Within PBE, InGa₂N₃ (space group I4/mmm) is found to have a volume of 11 Å^3/atom. TiHfO₄ (space group I-4m2) (biaxial ε∥ = -0.8%, (001) plane) was studied in MACE-MPA-0 (machine-learned potential), where its volume equals 13 Å^3/atom. Within PBE+D3(BJ), 2H beta-GaSe (biaxial ε∥ = +1.2%, (0001) plane) is found to have a volume of 25 Å^3/atom. When unstrained GaSe (P63/mmc) is measured, the volume is 24.13 Å³/atom (diffraction). HfTi3O8 (space group C2/m) (-1% biaxial strain in the (100) plane) was studied in PET-MAD-S 1.6 (machine-learned potential), where its volume equals 11 Å^3/atom.